Crystal, Space group, Case, Functional, Calculated VBM–CBM gap [eV], measured
CsF, P63/mmc, -, GW (G0W0@LDA), 7.69, CsF (Fm-3m): band gap 9.9 eV
GaAlBAs3, P3m1, +0.8% biaxial strain in the (0001) plane, GW (G0W0@PBE), 0.65, -
InGa2BN4, P3m1, -, HSEsol, 2.01, -
Pt3Ge2, "Cmcm, orthorhombic", "ε_[010] = -1.2%, uniaxial", PBEsol, 0.00, -